Calculated properties

MnNi (space group Cmmm, No. 65) was studied in MS-B86bl, where its net magnetic moment μ equals 1.88 μ_B/atom.
CrPd8 (space group I4/mmm, No. 139) (spins alternating (101) planes) was studied in HSE06, where its net magnetic moment μ equals 0.23 μ_B/atom.
Ni7LiCu4 (space group Pmm2, No. 25) was studied in TM, where its net magnetic moment μ equals 0.24 μ_B/atom.
Within PBEsol, Pb2VO4 (space group I4/mmm, No. 139) (on the lattice of Ba2VO4) is found to have a net magnetic moment μ of 0.13 μ_B/atom.
Within LDA, L10 CoPt (space group P4/mmm, No. 123) (spins 120° spiral) is found to have a net magnetic moment μ of 0.00 μ_B/atom. In the lab, CoPt (P4/mmm) shows a net moment of 1.2 μB/atom.
Ni5Cu7 (space group P3m1, No. 156) (-2.4% biaxial strain in the (0001) plane) was studied in vdW-DF2, where its net magnetic moment μ equals 0.11 μ_B/atom.
Within SCAN+rVV10, O (space group R-3m, No. 166) (at 1.5 GPa) is found to have a net magnetic moment μ of 1.00 μ_B/atom.
Within HSE06, Ag2MnGaSe4 (space group Fmm2, No. 42) is found to have a net magnetic moment μ of 0.50 μ_B/atom.
ordered PuSe0.25S0.75 (space group Pm-3m, No. 221) (+2.4% biaxial strain in the (001) plane) was studied in HSEsol, where its net magnetic moment μ equals 2.95 μ_B/atom.
Sr3ZrTiRuO9 (space group Amm2, No. 38) was studied in HSE06, where its net magnetic moment μ equals 0.13 μ_B/atom.
Within HSE12s, Co2B (space group I4/mcm, No. 140) (remark: doubtful: the cell isn't fully relaxed) is found to have a net magnetic moment μ of 1.25 μ_B/atom. Experiment gives Co2B (I4/mcm) a net moment of 0.54 μB/atom (at a low temperature, by magnetometry, on a single crystal).
Within PBEsol, Ni2SiO4 (space group Fd-3m, No. 227) (+2% biaxial strain in the (001) plane) is found to have a net magnetic moment μ of 0.57 μ_B/atom.
Ni3Co (space group P63/mmc, No. 194) (-1.2% biaxial strain in the (0001) plane) was studied in r2SCAN, where its net magnetic moment μ equals 1.04 μ_B/atom. In experiments on unstrained Ni3Co (Fm-3m), the saturation moment per atom is 0.9 μB (extrapolated to 0 K and infinite field, magnetic induction).
Within revTPSS, CuSO4 (space group I-4) (remark: doubtful: the cells may be in different spin or electronic states, so their differences needn't come from the stated change) is found to have a net magnetic moment μ of 0.16 μ_B/atom.
Ti2MnFe (space group Pm-3m, No. 221) was studied in HISS, where its net magnetic moment μ equals 0.17 μ_B/atom.
Within rVV10, Ag2CoNiAl4 (space group P4mm, No. 99) (on the lattice of Ru2CoNiAl4) is found to have a net magnetic moment μ of 0.08 μ_B/atom.
Within r²SCAN+SOC, Fe2CrCSn (space group P4/mmm, No. 123) (+2% biaxial strain in the (001) plane, other dimensions held) is found to have a net magnetic moment μ of 1.08 μ_B/atom.
Within PBEsol, MnGeF6 (space group P-1, No. 2) is found to have a net magnetic moment μ of 0.00 μ_B/atom.
Within PBEsol, YTiF6 (space group Fm-3m, No. 225) (-1% biaxial strain in the (110) plane) is found to have a net magnetic moment μ of 0.12 μ_B/atom.
UCoAl (space group P-62m) was studied in rMS-RPBEl, where its net magnetic moment μ equals 0.36 μ_B/atom.
YFe2Al2 (space group I4/mmm, No. 139) (spins ferromagnetic) was studied in AM05, where its net magnetic moment μ equals 0.28 μ_B/atom.
Within r2SCAN, Pt2FeNi2Si2 (space group C2/m) (spins up-up-down) is found to have a net magnetic moment μ of 0.14 μ_B/atom.
Within TM, CrAg3 (space group Pm-3m) is found to have a net magnetic moment μ of 1.13 μ_B/atom.
Rh5Ni3 (space group I-4m2, No. 119) was studied in PBEsol, where its net magnetic moment μ equals 0.41 μ_B/atom.
Within mBEEF, FeCu3C6N6 (space group P-31m, No. 162) (on the lattice of FeAg3C6N6) is found to have a net magnetic moment μ of 0.06 μ_B/atom.
MnScSb2 (space group P-3m1, No. 164) was studied in AM05, where its net magnetic moment μ equals 0.90 μ_B/atom.
NbCu7 (space group Fm-3m, No. 225) was studied in PBEsol, where its net magnetic moment μ equals 0.20 μ_B/atom.
Within HSE06, ScFeC2 (space group Amm2, No. 38) is found to have a net magnetic moment μ of 0.41 μ_B/atom.
Within PBE0, Mn3FeGe2F12 (space group C2, No. 5) (on the lattice of Mn3FeSn2F12) is found to have a net magnetic moment μ of 1.06 μ_B/atom.
Within LDA (VWN), CrMn2Fe (space group Fm-3m, No. 225) (remark: doubtful) is found to have a net magnetic moment μ of 1.13 μ_B/atom.
Ti (space group Fd-3m, No. 227) was studied in AM05, where its net magnetic moment μ equals 1.09 μ_B/atom.
Within PBEsol, Co3Pd5 (space group P4/mmm, No. 123) (-1.5% biaxial strain in the (001) plane) is found to have a net magnetic moment μ of 0.92 μ_B/atom.